## SiGeO<sub>4</sub> (space group Cmmm, #65), constrained to the TiGeO<sub>4</sub> lattice
GW (G0W0@PBE) results
calculated band gap: 2.7 eV

## Na<sub>2</sub>WSe<sub>4</sub> (sodium tungsten selenide) (space group Fd-3m, #227)
DFT (PBE) results
density: 4.479 g/cm³
mean distance to the nearest neighbour: 2.542 Å
lattice constant a: 11.74 Å
mean distance from the Se site to its first shell of neighbours: 2.335 Å

## Tl<sub>3</sub>NbS<sub>2</sub>Se<sub>2</sub> (space group Fmm2, #42), (001)-plane biaxial strain: -3.6%
PET-MAD-S 1.6 (machine-learned potential) results
energy relative to the unstrained cell: 12.37 meV/atom
mean in-plane stress, positive in tension: -1.902 GPa

## SnGeHf<sub>2</sub>O<sub>8</sub> (space group Cmm2, #35)
HSEsol results
calculated band gap: 3.9 eV

## Ge<sub>4</sub>S<sub>7</sub>Se (space group R3m, #160)
SevenNet-l3i5 (machine-learned potential) results
lowest optical phonon at the zone centre (negative if imaginary): 59.66 cm⁻¹

## Zn2CdGa2GeO8 (space group Cm), -0.5% uniaxial strain along [010]
DFT (PBE) results
mean electron effective mass: 0.16 electron masses

## GeSi7 (space group C2/m), +0.75% biaxial strain in the (010) plane
MACE-MPA-0 (machine-learned potential) results
volume: 21 Å³ per atom

## NiPd (space group Pm-3m), at 1.5 GPa
SevenNet-0 (machine-learned potential) results
volume: 13 Å³ per atom

## Nb<sub>3</sub>WO<sub>8</sub> (niobium tungsten oxide) (space group Immm, #71), ε_[010] = -1.5%, uniaxial
PET-OMat-S (machine-learned potential) results
volume: 12 Å³ per atom

## ZrNbO<sub>4</sub> (zirconium niobium oxide) (space group P4/mmm, #123), ε_[001] = +1.6%, uniaxial
DFT (PBE) results
lattice constant a: 3.576 Å
lattice constant c: 5.109 Å
density: 6.305 g/cm³
mean distance to the nearest neighbour: 2.188 Å
shortest distance from O to its first shell of neighbours: 2.183 Å
longest distance from O to its first shell of neighbours: 2.605 Å

## IrPtGe<sub>2</sub> (iridium platinum germanide) (space group Pmn2<sub>1</sub>, #31), (001)-plane biaxial strain: -0.8%
PET-OMat-S (machine-learned potential) results
volume: 16 Å³ per atom

## VSeTe (space group P-6m2, #187), constrained to the MoSeTe lattice
DFT (PBE) results
density of states within about 0.2 eV of the Fermi level: 0.523 states/eV per atom
spin polarisation near the Fermi level: -28.62 %
largest spin moment on one atom: 0.888 μB

## MoW<sub>3</sub>S<sub>8</sub> (molybdenum tungsten sulfide) (space group R3m, #160), (0001)-plane biaxial strain: -0.75%
HSE06 hybrid DFT results
calculated smallest direct gap: 2.130 eV
lab value: Mo0.25W0.75S2 (alloy, P63/mmc): optical gap 1.9 eV (1 layer, reflectance contrast at room temperature)

## Mn<sub>2</sub>ZrTiO<sub>6</sub> (manganese zirconium titanium oxide) (space group R3, #146)
LDA+U results
remark: not the ground state
net magnetic moment: 1.0 μB per atom

## In7P4As3 (space group Cm), -1.2% biaxial strain in the (001) plane
PBEsol+D3(BJ) results
volume: 26 Å³ per atom

## intermetallic Ag<sub>7</sub>Mg (space group P-6m2, #187)
PET-OMat-S (machine-learned potential) results
formation energy: -0.1 eV per atom

## NaCl-type SnSe
r2SCAN meta-GGA results
volume: 27 Å³ per atom
lab value: volume 27.27 Å³/atom (diffraction)

## SiGe<sub>7</sub> (space group P3m1, #156)
DFT (PBEsol) results
remark: doubtful: the gap is so narrow that the bands may be crossed or inverted
calculated smallest direct gap: 0.060 eV

## ZnMn2O4 (space group I41/a)
r2SCAN meta-GGA results
remark: not the ground state
formation energy: -2.0 eV per atom
lab value: ZnMn2O4 (hetaerolite, I41/amd): formation enthalpy -1337 kJ/mol (298.15 K)

## W2S3Se, sheet, +4% biaxial strain in its plane
DFT (PBE) results
calculated smallest direct gap: 1.302 eV

## YAlN<sub>2</sub> (yttrium aluminum nitride) (space group P3m1, #156)
GW (G0W0@PBEsol) results
calculated smallest direct gap: 3.426 eV

## KLaHf<sub>2</sub>O<sub>6</sub> (potassium lanthanum hafnium oxide) (space group Fm-3m, #225)
LDA+U results
volume: 13 Å³ per atom

## 27R-SiC (space group R3m), +2% uniaxial strain along [1-100]
EDIP (force field) results
energy relative to the unstrained cell: 4.835 meV/atom
uniaxial stress, positive in tension: 7.436 GPa

## Fe2Co3Ni3 (space group P4mm)
r2SCAN meta-GGA results
net magnetic moment: 1.6 μB per atom